First-principles data

The (20$\bar{1}$) face of Cs$_{2}$SnO$_{2}$ (cesium tin oxide) (P2$_{1}$/m) was studied in vdW-DF-cx, where its specific surface energy equals 0.33 J/m².
Within DFT-r2SCAN, Ba2MgSi2O7 (P-421m) is found to have a net magnetization of 0.00 μ_B/atom.
In experiments on PtPb4 (P4/nbm), the volume is 26.55 Å³/atom (diffraction). intermetallic PtPb$_{4}$ (P4/nbm) was studied in DFT-r2SCAN, where its cell volume per atom equals 27.6 Å³/atom.
Within DFT-r2SCAN, RhGeAs (Pmn2$_{1}$) is found to have a ΔE$_{f}$ of -0.43 eV per atom.
Within DFT-r2SCAN, SiC: 4H-SiC with 4 C and 1 H added, structure c54f9f is found to have a total energy change from the initial state of -7.42 eV.
zinc-doped CuGaSe$_{2}$ with a dopant concentration of 10^20.7 cm⁻³, annealed at 400 °C after growth at 950 °C, an anion share of 0.9, a copper share of 1 and a hydrogen partial pressure of 10^0 bar was studied in HSE (33% exact exchange) defect energies with mass action, where its log10 of the free hole concentration p in cm⁻³ equals 19.99, its log₁₀ of the concentration of compensating charges in cm⁻³ equals 20.32, its log₁₀(solubility/cm⁻³) equals 20.86 and its dopant supersaturation equals -0.0391 eV.
Within VASP (PBEsol), GaAs:Be (N_Be = 10^19.5 cm⁻³, T$_{growth}$ = 480 °C, anion share = 0.4) (remark: an upper limit) is found to have a log₁₀ of the concentration of compensating charges in cm⁻³ of 12.
Within DFT-PBEsol, RbAcMo$_{2}$O$_{8}$ (rubidium actinium molybdenum oxide) (I$\bar{4}$) is found to have a ΔE$_{f}$ of -2.47 eV per atom.
Experiment gives Th2Al (I4/mcm) a density of 9.604 g/cm³ (X-ray density). intermetallic Th$_{2}$Al (I4/mcm) was studied in DFT-PBE, where its ρ equals 9.65 g/cm3, its E$_{hull}$ (compound itself excluded from the hull) equals -10 meV/atom, its energy of cohesion equals 5.57 eV per atom and its D(E$_{F}$) equals 1.00 per eV per atom.
Within DFT-r2SCAN, intermetallic LaRhGa (Pnma) is found to have a net magnetization of 0.00 μ_B/atom.
As measured, PtS (P42/mmc) has a volume of 18.36 Å³/atom (diffraction). Within r2SCAN+rVV10, PtS (P42/mmc) is found to have a cell volume per atom of 18.4 Å³/atom.
In experiments on ZrF4 (C2/c), the density is 4.6 g/cm³ (289 K) and the cohesive energy is 5.85 eV per atom (heats of formation). Within DFT-r2SCAN, ZrF$_{4}$ (zirconium fluoride) (P2$_{1}$/c) is found to have a ρ of 4.62 g/cm3, an E$_{hull}$ (compound itself excluded from the hull) of -1166 meV/atom and an energy of cohesion of 5.89 eV per atom.